First-principles data

SnGeN₂(010) surface in Ima2 (3.8 Å film) was studied in HSE06@PBE, where its theoretical smallest direct gap equals 2.008 eV. Within DFT (PBEsol), alpha-V₂O₅(010) surface in Pmmn (17.3 Å film) is found to have an IP of 6.69 eV. Cl substituting for Se in GeSb2SeTe3 in R3m (under -1.5% of biaxial strain in the (0001) plane (on the ordered crystal's own axes), 1 in 4) was studied in rVV10, where its substitution energy equals -0.38 eV. Within optB88-vdW, a neutral Se-site vacancy in 2H-MoSe₂ in P6₃/mmc (24-atom cell, Mo-rich) (remark: doubtful: it includes the strain energy of another functional's geometry) is found to have an E_form of 1.73 eV. Sb substituting for Mo in a sheet of MoS₂ (1 in 12) was studied in DFT-LDA (remark: doubtful: it includes the strain energy of another functional's geometry), where its substitution energy equals 5.71 eV. Within HSE06@PBE, MgGeN₂(11-20) surface in P3m1 (8.1 Å film) is found to have a theoretical smallest direct gap of 1.864 eV. When MgGeN2 (Pna21) is measured, the band gap is 4.28 eV (film, optical transmittance). Within DFT (PBE), Mg₃ZnO₄ in P-43m is found to have a mean electronic dielectric constant ε∞ of 3.357. InPb₄Te₅ in I4/mmm was studied in r2SCAN meta-GGA (remark: doubtful: it includes the strain energy of another functional's geometry), where its ΔEf equals -0.46 eV atom⁻¹. A neutral Zr-site vacancy in rock-salt ZrN (54-atom cell, N-rich) was studied in DFT-LDA (remark: doubtful: it includes the strain energy of another functional's geometry), where its E_form equals -0.45 eV. Within DFT (PBE), a two-dimensional (2D) nanosheet of ScCl₃ is found to have a ΔEf of -2.15 eV atom⁻¹. Within DFT-LDA, MgPb₄SnSe₆ in P2/m is found to have a ΔEf of -0.67 eV atom⁻¹. MgZnSSe in P3m1 was studied in PET-OMAD-S (machine-learned potential), where its Hill shear modulus equals 21.27 GPa, its polycrystalline Young's modulus (Hill) equals 56.82 GPa, its elastic tensor component C11 equals 86.02 GPa, its elastic tensor component C12 equals 43.76 GPa, its elastic tensor component C13 equals 37.68 GPa and its elastic tensor component C33 equals 108.4 GPa. Within DFT (PBE), the (110) surface of BeZnO2 in I-42d (6.1 Å film) is found to have a surface energy σ of 1.02 J m⁻². Within rev-vdW-DF2, a two-dimensional (2D) nanosheet of Mo₂S₃Te in Cm (1 layer) (remark: doubtful) is found to have an IP of 5.95 eV. Within DFT (PBE), neutral Cu at an interstitial site in rock-salt PbTe in Fm-3m (32-atom cell) is found to have a greatest distance moved by any host atom of 0.247 angstrom. Within DFT (PBE), Ge3SnSi2N8 in R-3m is found to have a longitudinal sound velocity vl (polycrystalline) of 8.739 km s⁻¹, a polycrystalline transverse sound velocity of 5.340 km s⁻¹ and a θD^el of 810.3 K. Within r2SCAN meta-GGA, a two-dimensional (2D) nanosheet of HfTiSiGeTe₈ is found to have a theoretical energy gap of 0.84 eV. Zn substituting for Au in AuCrO₂ in R-3m (25% Zn) was studied in WC (remark: doubtful: the moment doesn't fit the electron count, so bands are partly filled on this k-mesh), where its net spin magnetic moment per cell equals 11.47 μ_B and its largest local magnetic moment (spin contribution) equals 2.794 μ_B. PtPdSi in I-4m2 was studied in SevenNet-l3i5 (machine-learned potential) (remark: doubtful), where its longitudinal sound velocity vl (polycrystalline) equals 4.678 km s⁻¹, its polycrystalline transverse sound velocity equals 1.774 km s⁻¹ and its θD^el equals 239.3 K. Within PET-MAD-S 1.6+D3(BJ) (machine-learned potential), Ga5AlN4P2 in Cm is found to have a Hill shear modulus of 78.68 GPa, a polycrystalline Young's modulus (Hill) of 199.5 GPa, a ν (Hill average) of 0.268 and a Vickers hardness predicted by an empirical model of 11.88 GPa. KTlCl₂(10-10) surface in P-3m1 (3.7 Å film) was studied in DFT-LDA, where its E_vac − E_CBM equals 2.77 eV. Within DFT (PBE), Ta substituting for Ti in Ba₂ZrTiO₆ in Amm2 (1 in 4) is found to have a substitution energy of 1.03 eV. As substituting for S (site 1 of 2) in WSeS in P-6m2 (1 in 12) was studied in r2SCAN meta-GGA (remark: doubtful), where its net spin magnetic moment per cell equals 0.010 μ_B and its largest local magnetic moment (spin contribution) equals 0.002 μ_B. Within PBE+D3(BJ), the (110) surface of KF in Fm-3m (7.5 Å film) is found to have an IP of 5.61 eV. Measurements on KF (Fm-3m) find an ionisation energy of 10.44 eV (photoelectric threshold). Within DFT (PBE), Bi substituting for Si (site 1 of 3) in SnGe2Si3N8 in Pm (1 in 6) is found to have a theoretical ε(lowest unoccupied) − ε(highest occupied) of 0.000 eV. Within DFT (PBE), a neutral Cu antisite on the Al site in AgCuAl₂O₄ in P-6m2 (32-atom cell) is found to have a mean outward NN displacement Δr around the defect of 0.084 angstrom and a greatest distance moved by any host atom of 0.090 angstrom. A two-dimensional (2D) nanosheet of Sb₄SSe₃Te₂ in Cm (2 layers) was studied in rev-vdW-DF2 (remark: doubtful), where its average electron effective mass equals 0.11 mₑ. A neutral Ge-on-C antisite in Si2CGe in P63mc (32-atom cell) was studied in DFT (PBEsol) (remark: doubtful), where its mean density of states in a window of roughly ±0.4 eV centred on EF equals 0.197 states/eV per atom. Hf₂SSe₂Te in Pm was studied in rev-vdW-DF2 (remark: doubtful: it includes the strain energy of another functional's geometry), where its ΔEf equals -1.34 eV atom⁻¹. Al2SiO5 in Cmcm was studied in MACE-MPA-0 (machine-learned potential), where its V/N equals 9.5 Å^3/atom. When Al2SiO5 (P-1) is measured, the volume is 9.17 Å³/atom (298 K, diffraction). A two-dimensional (2D) nanosheet of α-SnS (2 layers) was studied in vdW-DF-cx, where its cleavage energy Ecl equals 0.61 J m⁻². The (110) surface of AuInSn2 in P4/mmm (4.8 Å film) was studied in DFT (PBEsol), where its theoretical energy gap equals 0.00 eV.